Computed values

compound, symmetry, functional, mean atomic volume [Å3/atom], lab value
HgCl, R3m, HSE06+D3, 27.0, HgCl (I4/mmm): volume = 27.35 Å³/atom (diffraction)
Ge7Sb2Se10, Cm, r²SCAN+rVV10, 23.8, -